Simulation summary

Task: estimate the r2SCAN+D3(BJ) result for C22H25Br2NO2S2Pb (P-1).
Answer: V/N 11 Å³/atom

Task: estimate the PET-OMat-S (machine-learned potential) result for Cs2RuCl5Br (I4mm).
Answer: isotropic shear modulus μ (Hill approximation) 5.33 GPa, Young's modulus E in the Hill approximation 13.47 GPa, elastic constant C11 17.68 GPa, elastic constant C12 5.33 GPa, elastic constant C13 6.63 GPa and elastic constant C33 13.20 GPa

Q: What does r2SCAN+D3(BJ) give for VNO5 (P4/nmm)?
A: The strong-absorption onset (α = 10 μm⁻¹) is 2.106 eV, the R(589 nm) is 23.63 %, the optical constant n at 589 nm is 2.803, the k (589 nm) is 0.467, the optical constant n at 193 nm is 1.416 and the k (193 nm) is 1.642.

Q: What does r2SCAN meta-GGA give for BaNiCl6 (R-3m)?
A: The V/N is 24 Å³/atom.

Task: estimate the GGA-PBEsol result for CoPtSn8 (C222).
Answer: density of states within about 0.2 eV of the Fermi energy 0.435 states/eV per atom

Q: What does GGA-PBEsol give for Ti2TaMoGe2 (Pmc21) (at the lattice parameters of Hf2TaMoGe2)?
A: The calculated electronic band gap is 0.0 eV.

Q: What does rev-vdW-DF2 give for SiSSe (Pmm2)?
A: The calculated electronic band gap is 0.5 eV.

Task: estimate the DFT-LDA result for hcp elemental tantalum.
Answer: V/N 18 Å³/atom
In experiments on Ta (P-421m), the volume is 18.44 Å³/atom (295 K, diffraction).

Q: What does GGA-PBEsol give for Ag3Sb2 (Ibam)?
A: The density of states within about 0.2 eV of the Fermi energy is 0.424 states/eV per atom.

Q: What does MACE-MPA-0 (machine-learned potential) give for Lu2CN2O2 (P63/mmc)?
A: The V/N is 13 Å³/atom.

Q: What does PET-OMAD-S (machine-learned potential) give for palladium monotelluride (PdTe) (F-43m)?
A: The isotropic shear modulus μ (Hill approximation) is 5.31 GPa, the Young's modulus E in the Hill approximation is 15.59 GPa, the structural energy difference relative to the P63/mmc form is 264.7 meV per atom, the Poisson's ratio (Hill) is 0.469, the speed of sound (longitudinal, polycrystalline) is 3.503 km s⁻¹ and the shear sound speed (polycrystalline) is 0.853 km s⁻¹.

Task: estimate the GGA-PBEsol result for SrCu2NiF8 (P2/m) (remark: not the ground state).
Answer: lowest optical phonon frequency at Γ (imaginary shown as negative) -201.8 cm^-1